Computed values

| Crystal | Symmetry | System | Method | Volume per atom [Å³ per atom] | expt. |
|---|---|---|---|---|---|
| AlGaInP3 | P3m1 | - | GFN1-xTB (tight binding) | 23.2 | - |
| vacancy-ordered double perovskite cesium tin(IV) bromide | - | - | PBE | 39.5 | - |
| S5TaV | Pm | - | PBEsol | 20.0 | - |
| AlGaPSb | P3m1 | - | MACE-MPA-0 (machine-learned potential) | 25.0 | - |
| KPZn | P63/mmc | +2% biaxial strain in the (0001) plane | PET-OMat-S+D3(BJ) (machine-learned potential) | 24.5 | unstrained KPZn (P63/mmc): volume = 24.48 Å³/atom (diffraction) |
| HgMgTe4Zn2 | P-4m2 | - | PBE+D3(BJ) | 31.0 | - |
| cubic perovskite BTO | - | - | PBE | 13.1 | volume = 12.86 Å³/atom (diffraction) |
| GeHfSi2Te8 | P3m1 | - | r²SCAN | 66.1 | - |
| HfZrS4 | P-4m2 | - | PBEsol | 19.9 | - |
| Sr2HfTiO6 | P4/mmm | - | RPBE | 13.5 | - |
| HfNbCr2Mo4 | P4/mmm | - | r²SCAN | 15.3 | - |
| As3Be4Cu | P-6m2 | - | PET-OMat-S (machine-learned potential) | 14.7 | - |